First-principles data

[PET-OMat-S (machine-learned potential)] B1 ScP: volume = 18.8 Å³ per atom [lab value: volume = 18.74 Å³/atom (diffraction)]